wurtzite LiCl by DFT-PBE → static dielectric constant 4.8; vs observed: LiCl (Fm-3m): static permittivity = 11.05 (static)
spinel Ga₂MgO₄ by DFT-PBEsol → static dielectric constant 10.1; vs observed: static permittivity = 9.3 (spinel, maximum value among ceramics)
sodium lithium tantalum oxide NaLiTa₂O₆ (R3) by DFT-PBE → static dielectric constant 50.8
TiSi₂O₆ (C2), under biaxial strain of +2% in the (100) plane, other dimensions fixed by DFT-r2SCAN → static dielectric constant 5.3
tetragonal TiPbO₃ (P4mm), -2.4% equibiaxial strain in (100) by DFT-PBE → static dielectric constant 39.1; vs observed: unstrained TiPbO3 (perovskite, P4mm): static permittivity = 200 (approximate value)
tungsten molybdenum oxide WMoO₆ (Amm2), at a pressure of 1.5 GPa by DFT-PBE → static dielectric constant 174.4
hexagonal LiO (P63/mmc), +0.75% biaxial strain in the (0001) plane by DFT-PBEsol → static dielectric constant 9.3
Zn2SSe (P-4m2) by DFT-PBE → static dielectric constant 10.1
cadmium magnesium oxide CdMg₄O₅ (I4̄m2), -0.8% equibiaxial strain in (001) by DFT-PBEsol → static dielectric constant 6.9
BN (F4̄3m), at a pressure of 1.5 GPa by DFT-PBE → static dielectric constant 6.9; vs observed: BN (F-43m) at ambient pressure: static permittivity = 7.1 (300 K, infrared reflectivity)
silver sulfide Ag₂S (Cmcm), -1.2% equibiaxial strain in (100) by DFT-PBEsol (remark: doubtful) → static dielectric constant 15.6; vs observed: unstrained Ag2S (P21/c): static permittivity = 10 (300 K)
scandium aluminum gallium nitride Sc₂AlGaN₄ (Pmmm) by DFT-PBEsol (remark: doubtful) → static dielectric constant 116.1
GaInO3 (R32) by DFT-PBEsol → static dielectric constant 14.6
tin sulfide SnS (Pnma), -0.8% equibiaxial strain in (010) by DFT-PBEsol (remark: doubtful) → static dielectric constant 49.0; vs observed: unstrained SnS (orthorhombic, distorted NaCl, Pnma): static permittivity = 32
Ga2PAs (Pmn21), -2% biaxial strain in the (001) plane by DFT-r2SCAN → static dielectric constant 12.1
1T-HfS₂ (P3̄m1), -1.5% equibiaxial strain in (0001) by PBE+D3(BJ) → static dielectric constant 31.2; vs observed: unstrained HfS2 (CdI2 type, P-3m1): static permittivity = 23.1 (in the basal plane, 298 K, infrared reflectance)
magnesium zinc oxide MgZnO₂ (P3m1), +2% equibiaxial strain in (112̄0) by DFT-PBEsol → static dielectric constant 7.9
Si₂GeN₄ (P1), uniaxial strain ∥ [010]: +1% by DFT-r2SCAN → static dielectric constant 8.1
SnO (Pmn21), +1.8% shear strain between [001] and [100] by PBE+D3(BJ) → static dielectric constant 15.1; vs observed: unstrained SnO (tP4, P4/nmm): static permittivity = 9.72
SiS2-type BeCl₂ by PBE+D3 → static dielectric constant 3.5
cadmium zinc telluride CdZn₃Te₄ (P3m1), +2.4% equibiaxial strain in (0001) by DFT-PBEsol (remark: doubtful) → static dielectric constant 12.0
wurtzite AlN by DFT (LDA) → static dielectric constant 8.5; vs observed: static permittivity = 8.5 (2H)
Sn₂GeSiO₈ (P2/m), under biaxial strain of -3% in the (001) plane, other dimensions fixed by DFT-PBEsol → static dielectric constant 12.0
TeSO₆ (R3̄), at a pressure of 4.5 GPa by DFT-PBEsol → static dielectric constant 19.7